Computed values

Bi2Cl2I3Br (P1)
functional: rVV10
ΔHf: -0.96 eV per atom

titanium nitride (P-62m)
functional: RPA@PBEsol
remark: doubtful: it includes the strain energy of another functional's geometry
ΔHf: -1.31 eV per atom
lab value: TiN (Fm-3m): formation enthalpy -338.1 kJ/mol (298 K)

Ba2SrCaS4 (Cmmm)
functional: WC
remark: doubtful: it includes the strain energy of another functional's geometry
ΔHf: -2.10 eV per atom

PtPd2Zn (Pmmm)
functional: r²SCAN
ΔHf: -0.34 eV per atom

AuCNS (Pnnm)
functional: HSE
ΔHf: 0.41 eV per atom

CsHg2GaSe4 (I222)
functional: SevenNet-0 (machine-learned potential)
ΔHf: -0.59 eV per atom

Ba2AgAuAsP (Cm)
functional: r²SCAN
ΔHf: -0.98 eV per atom

TaW2MoAs4 (Pmm2)
functional: PET-MAD-S 1.6 (machine-learned potential)
ΔHf: -0.14 eV per atom

ScPdCuGe2 (I-4m2)
functional: LAK
remark: doubtful: it includes the strain energy of another functional's geometry
ΔHf: -0.44 eV per atom

AlLaPt (P4/nmm)
functional: r²SCAN+SOC
ΔHf: -1.09 eV per atom

Nb2SO3 (Pm)
functional: r²SCAN+D3(BJ)
ΔHf: -2.11 eV per atom

SrBiBS4 (C2/m)
functional: rev-vdW-DF2
ΔHf: -1.06 eV per atom

CoNiB2 (Amm2)
functional: PET-OMat-S (machine-learned potential)
ΔHf: -0.29 eV per atom

Ga3In2S2 (R-3m)
functional: PET-OMAD-S (machine-learned potential)
ΔHf: -0.06 eV per atom

Pt5CdP (P4/mmm)
functional: r²SCAN
ΔHf: -0.41 eV per atom

ScAgSe2 (P3m1)
functional: RPA@r²SCAN
ΔHf: -1.23 eV per atom

Au3In (Pm-3m)
functional: r²SCAN+rVV10
ΔHf: -0.12 eV per atom

BaPtZnIn (R3m)
functional: r²SCAN+rVV10
remark: doubtful: it includes the strain energy of another functional's geometry
ΔHf: -0.63 eV per atom

Mg3HgS3Te (Pmm2)
functional: r²SCAN
ΔHf: -1.18 eV per atom

CuCdAlTe3 (Cm)
functional: HSE
ΔHf: -0.52 eV per atom

BiTe2 (P-1)
functional: rVV10
ΔHf: -0.12 eV per atom

Sc2AlN3 (P21/m)
functional: WC
remark: doubtful: it includes the strain energy of another functional's geometry
ΔHf: -2.01 eV per atom

K2MgCl2I2 (I4/mmm)
functional: r²SCAN+D4
ΔHf: -2.00 eV per atom

Ga2Al2BP5 (R3m)
functional: r²SCAN-L
ΔHf: -0.43 eV per atom

TiCr2CN2 (P3m1)
functional: r²SCAN
ΔHf: -0.57 eV per atom

CaAuSi3 (I4mm)
functional: r²SCAN+SOC
ΔHf: -0.35 eV per atom

HfPtS3Te (P3m1)
functional: optB88-vdW
ΔHf: -1.07 eV per atom

NaLiIn2Te4 (I-4)
functional: GGA-PBEsol
ΔHf: -0.54 eV per atom

Ba2NiAgN (P4/mmm)
functional: r²SCAN
ΔHf: -0.42 eV per atom

wolframite-type magnesium molybdate
functional: BLYP
ΔHf: -2.57 eV per atom
lab value: MgMoO4 (monoclinic, C2/m): formation enthalpy -1400.4 kJ/mol (298 K)

Ca3Hf2ZrSb6 (Cm)
functional: SG4
ΔHf: -0.71 eV per atom

antimony trisulfide (P-1)
functional: rVV10
ΔHf: -0.34 eV per atom
lab value: Sb2S3 (phase not stated): formation enthalpy -33.9 kcal/mol (lilac form; from rhombic S)